Calculated properties

Formula & Space group & Case & Theory & Cell volume per atom [Å³ per atom] & experimental value \\
\hline
InBi & P4/nmm & -1% uniaxial strain along [110] & r2SCAN-L & 31.7 & unstrained InBi (P4/nmm): volume 29.88 Å³/atom (diffraction) \\